We ran GGA-PBEsol on ordered Sc0.5Al0.5N (R-3m, no. 166) and found that its crystallographic density Dx is 4.252 g/cm^3, its mean distance to the closest neighbouring atom is 2.111 angstrom, its a is 3.033 angstrom, its unit-cell parameter c is 14.70 angstrom and its mean distance between the aluminum site and the 6 closest atoms is 2.084 angstrom.
When stishovite (silicon(IV) oxide) (P42/mnm, no. 136) (-3.6% uniaxial strain parallel to [110]) is calculated with DFT-LDA, the theoretical direct band gap is 5.581 eV. In the lab, unstrained SiO2 (P42/mnm) shows an optical gap of 8.75 eV (single crystal, 290 K, optical absorption threshold).
When cubic caesium silver antimony chloride is calculated with r²SCAN, the theoretical direct band gap is 2.663 eV.
When SiC (P3m1) is calculated with GGA-PBEsol (remark: without LO-TO splitting), the highest-frequency Γ mode without LO–TO splitting is 915 cm⁻¹. Experimentally, SiC (3C (zinc blende), F-43m) has a highest zone-centre phonon of 797.5 cm⁻¹ (292 K, FTIR reflectance).